Simulation summary

The (110) surface of Ac5AgS4 in P4/mmm was studied in r²SCAN+rVV10, where its E<sub>surf</sub> equals 0.8 J/m^2. The (110) surface plane of TiAu<sub>12</sub> in Im-3 was studied in RPBE (remark: on (110), next to Au), where its activation barrier E<sub>a</sub> for dissociating gaseous CO<sub>2</sub> on the surface, calculated with the RPBE functional equals 3.09 eV, its DFT-RPBE transition state energy for dissociative chemisorption of CO<sub>2</sub> equals 3.09 eV and its DFT-RPBE energy of side-by-side CO<sub>2</sub> dissociation products equals 2.89 eV. ScInI<sub>6</sub> in R3 was studied in DFT (r2SCAN), where its shear elastic modulus equals 5 GPa and its modulus of elasticity in tension equals 13 GPa. Nb<sub>3</sub>VO<sub>6</sub>(SO<sub>4</sub>)<sub>4</sub> in P2 was studied in hybrid DFT (HSE06), where its calculated electronic band gap E<sub>g</sub> with SOC included equals 2.73 eV. The (10-12) surface of InHf3N2 in P63/mmc was studied in DFT (r2SCAN), where its vacuum work function equals 3.5 eV. Within DFT (r2SCAN), Cu4SiS4 in Pnma is found to have a net magnetization of 0.0 μB per atom. Within DFT (r2SCAN), Ag2Te3O8 in P-1 is found to have an average volume per atom of 15 Å³/atom. Within DFT (r2SCAN), BaGdCo<sub>3</sub>B<sub>3</sub>F in P4/nmm is found to have an average volume per atom of 14 Å³/atom. CoCr<sub>2</sub>O<sub>4</sub> spinel was studied in r²SCAN+U, where its average volume per atom equals 10 Å³/atom. In experiments on it, the volume is 10.34 Å³/atom (diffraction). Within DFT (r2SCAN), Sc<sub>3</sub>AsS<sub>3</sub> in Pm-3m is found to have a ΔE<sub>f</sub> of -1.9 eV atom⁻¹. NaLiSc<sub>2</sub>Te<sub>4</sub> in P-3m1 was studied in DD-r²SCANH with spin-orbit coupling, where its calculated energy band gap equals 1.1 eV. Ag<sub>2</sub>CuSbSe<sub>4</sub> in I-42m was studied in r²SCAN+rVV10, where its shear elastic modulus equals 14 GPa and its modulus of elasticity in tension equals 38 GPa.